First-principles data

According to HSEsol, HfSnS4 in P-3m1, trigonal has a theoretical E_gap of 1.64 eV.
At the LDA level, C15 CaPt2 in Fd-3m shows an electronic DOS in a window of about ±0.2 eV centered on the Fermi energy of 0.702 states/eV per atom.
Measurements on FePd (P4/mmm) find an ordered moment of 3.01 μB (for Fe, extrapolated from room temperature to 0 K, by neutron diffraction). According to r2SCAN, L10 FePd in P4/mmm, tetragonal has an electronic DOS in a window of about ±0.2 eV centered on the Fermi energy of 0.619 states/eV per atom, a mean Fermi speed of 5.256 10⁵ m/s, a DOS spin polarization near EF of -59.73 % and a maximum spin magnetic moment on a single atom of 3.225 μB.
According to PET-OMat-S (machine-learned potential), TiMoHf2 in Fm-3m has an atomic volume of 19.0 Å^3/atom.
At the SevenNet-0 (machine-learned potential) level, Mg2Zn3O5 in I-4m2 shows an elastic stiffness coefficient c44 of 67.13 GPa, a Poisson's ratio (Voigt–Reuss–Hill average) of 0.350, a longitudinal sound speed in the polycrystalline material of 6.359 km/s, a transverse sound velocity vt of the polycrystalline aggregate of 3.055 km/s and a ΘD (elastic) of 442.2 K.
In experiments on unstrained FeSe2 (orthorhombic, Pnnm), the band gap is 1.0 eV. At the PBE level, marcasite-type FeSe2 in Pnnm (+2% biaxial strain in the (010) plane) shows a theoretical E_gap of 0.34 eV.
According to PBE, CsInOS in Pmm2 (at 4.5 GPa) has a longest center-to-vertex distance in the Cs coordination polyhedron of 2.764 Å and a relative volume change of -9.261 %.
Measurements on GaP (F-43m) find a density of 4.129 g/cm³ (zinc-blende, X-ray density from lattice constant) and a = 5.45 Å (zincblende, table headed low temperature). According to PBEsol, zinc blende GaP in F-43m, cubic has a crystallographic density Dx of 4.165 g/cc, a mean nearest-neighbour distance of 2.354 Å, a unit-cell parameter a of 5.435 Å and a ⟨d⟩ from the P site to its 4 NNs of 2.354 Å.
According to PBE, TiSiC2 in P63mc has a theoretical E_gap of 1.20 eV.
Experimentally, SrBiO3 (P21/c) has a volume of 15.38 Å³/atom (diffraction). At the MACE-MPA-0 (machine-learned potential) level, perovskite SrBiO3 shows an atomic volume of 16.0 Å^3/atom.
At the mBJ level, AgHgSbS3 in Cc, monoclinic (using the AgHgAsS3 cell parameters) shows a directionally averaged hole effective mass (harmonic mean) of 0.776 m₀.
At the PBE level, MgB2C2 in P-3m1, trigonal shows a crystallographic density Dx of 3.113 g/cc, a mean nearest-neighbour distance of 1.791 Å, a unit-cell parameter a of 2.827 Å, a lattice parameter c of 5.393 Å and a ⟨d⟩ from the B site to its 4 NNs of 1.715 Å.
At the rev-vdW-DF2 level, Bi2CoNiO6 in P4mm, tetragonal (uniaxial strain ∥ [001]: -1%) shows a unit-cell parameter a of 3.719 Å, a lattice parameter c of 8.342 Å, a crystallographic density Dx of 9.088 g/cc, a mean nearest-neighbour distance of 1.983 Å, a smallest first-neighbour distance of cobalt of 1.831 Å and a longest center-to-vertex distance in the Co coordination polyhedron of 1.884 Å.
At the r2SCAN level, Fe3SnC in Pm-3m, cubic (remark: doubtful) shows an electronic DOS in a window of about ±0.2 eV centered on the Fermi energy of 0.577 states/eV per atom.
In experiments on Si (Cmcm), the smallest direct gap is 1.39 eV (powder, optical absorption edge). According to HSE06@PBE, open-framework Si (Si24) in Cmcm has a theoretical Eg (direct) of 1.135 eV.
According to LDA, D03 Fe3Ni (under 6 GPa) has a net magnetization of 2.06 Bohr magnetons per atom.
According to MACE-MPA-0 (machine-learned potential), Sc3InO4Se2 in Amm2, orthorhombic has a formation energy from the elements of -2.49 eV/atom.
At the MACE-MPA-0 (machine-learned potential) level, MgZnSSe in P3m1, trigonal shows an atomic volume of 23.5 Å^3/atom.
At the Stillinger-Weber (force field) level, Cd3Zn3TeS2Se3 in P31m (remark: without LO-TO splitting) shows a highest optical phonon frequency at Γ of 418 cm-1.
When Si0.5Ge0.5 (alloy, amorphous) is measured, the optical gap is 1.43 eV (film, hydrogenated a-Si,Ge:H, about 50 at.% Ge, magnetron sputtered, Tauc plot). According to HSE06, SiGe in P-6m2, hexagonal (under 0.5 GPa) (remark: doubtful: the step to a band edge, which was taken from another method's bands, may not hold here) has a theoretical E_gap of 0.73 eV.
At the PBEsol level, ScNbCS in R3m, rhombohedral shows an atomic volume of 13.9 Å^3/atom.
At the PBE+U level, CdMnO2 in C2/m, monoclinic (uniaxial strain ∥ [100]: +1.6%) shows a maximum spin magnetic moment on a single atom of 4.516 μB.
At the PBEsol level, a sheet of BiSb3Se2Te4 (+1% uniaxial strain along a shortest lattice vector, other dimensions held) shows a strain energy of 0.620 meV per atom and a uniaxial stress (tension positive) of 0.662 N/m.
According to r2SCAN, Ba2H3NO6 in P-62m, hexagonal (uniaxial strain ∥ [0001]: -1%) has a directionally averaged hole effective mass (harmonic mean) of 1.360 m₀, a strain energy of 0.473 meV per atom and an applied uniaxial stress (σ > 0 for tension) of -0.804 GPa.
According to r2SCAN, Au2In3Sn in R-3m, rhombohedral (ordered R-3m structure with 50% unlike-atom pairs) has an electronic DOS in a window of about ±0.4 eV centered on the Fermi energy of 0.311 states/eV per atom and an energy per atom referenced to the R3m atomic arrangement of -0.593 meV per atom.
At the PET-MAD-S 1.6 (machine-learned potential) level, ZrSiO in P4/nmm, tetragonal shows a bulk modulus B of 166 GPa.
At the PBE level, MgSb2TiS6 in R3, rhombohedral shows an atomic volume of 22.7 Å^3/atom.
According to LAK, Sr2Zn4TlIn in R-3m, rhombohedral (remark: doubtful: it includes the strain energy of another functional's geometry) has a formation energy from the elements of -0.09 eV/atom.
At the PBE level, YScAl2O6 in P21/c (at 7.5 GPa) shows an electron band mass of 0.50 m₀.
According to LDA, NaCuTe in P4/nmm has a theoretical E_gap of 0.79 eV.
At the HSE06@PBE level, KMoTl2F6 in Fm-3m, cubic shows a net magnetization of 0.30 Bohr magnetons per atom.
At the PBEsol level, Sr2TiRuO6 in I4/m (+1.6% biaxial strain in the (001) plane, other dimensions held) (remark: doubtful: the run may have ended in a false, metastable or unconverged electronic or spin state) shows a net magnetization of 0.00 Bohr magnetons per atom.